Compound	Symmetry	Case	Method	Atomic volume [Å3/atom]	experiment
Ge₇PrRh₃	P-42₁m	-	DFT-r2SCAN	17.7	-
BePt	Cmcm	-	DFT-PBE	11.7	-
O₆UW	P4	-	r2SCAN+D4	15.4	-
defect chalcopyrite CdGa₂S₄	-	-	DFT-r2SCAN	22.9	volume 22.37 Å³/atom (diffraction)
ScMg3	I-43m	-	DFT-PBE	23.4	-
Li2PbF6	R-3	-	r2SCAN+rVV10	12.0	-
rhombohedral CuI	R-3m	-	HSE06+D3	25.1	CuI (F-43m): volume 27.74 Å³/atom (diffraction)
BaBi₄Th	Cmcm	-	r2SCAN+rVV10	34.2	-
Ca₂Ni₂O₅	C2	-	r2SCAN+U	13.9	-
BaY2NiO5	P4/mbm	no spin	DFT-r2SCAN	13.1	BaY2NiO5 (Immm): volume 13.65 Å³/atom (diffraction)
BaB2O4	Pbcn	-	DFT-r2SCAN	14.1	BaB2O4 (R3c): volume 13.92 Å³/atom (323 K, diffraction)
Br₆Na₂Te	R-3	-	rev-vdW-DF2	31.0	-
Ir₂LaSn₂	P4/nmm	-	DFT-PBE	22.3	-
CrK₃MnO₈	R3m	-	r2SCAN+U	15.6	-
Cd₂O₃Rb₂	C2/m	-	r2SCAN+rVV10	19.6	-
CaLi₂O₂	P-3m1	-	DFT-r2SCAN	10.4	-
Rb3Cu3Se2S	Cmcm	no spin	r2SCAN+rVV10	30.9	-
GaLiSi	F-43m	-	r2SCAN+rVV10	16.6	volume 18.83 Å³/atom (diffraction)
BaCu₅La₄O₁₅	P4/m	-	DFT-r2SCAN	11.5	-
LaIr2	Fd-3m	-	DFT-r2SCAN	19.0	volume 18.92 Å³/atom (diffraction)
NdScTe₃	C2/c	-	DFT-r2SCAN	35.0	-
CrGa₄	Im-3m	-	r2SCAN+rVV10	17.4	-
F₆SnSr₂	P-1	-	r2SCAN+rVV10	16.1	-
CuAlGe	R-3m	-	DFT-r2SCAN	16.1	-
In₇Pt₃	Im-3m	-	DFT-PBE	22.2	volume 20.95 Å³/atom (293 K, diffraction)
N₂SnSr	R-3m	-	DFT-r2SCAN	14.4	-
CuNiTh₂	Fm-3m	-	DFT-r2SCAN	21.9	-
Ge₂SSe	Pmc2₁	-	r2SCAN+D4	22.6	-
AlMoReO8	P21/m	-	DFT-r2SCAN	14.4	-
BiLaRh	Pnma	-	DFT-r2SCAN	24.7	-
Re2Ir2B5	P63/mmc	-	DFT-r2SCAN	10.1	-
TaO(AsO4)	Pca21	-	DFT-r2SCAN	15.1	-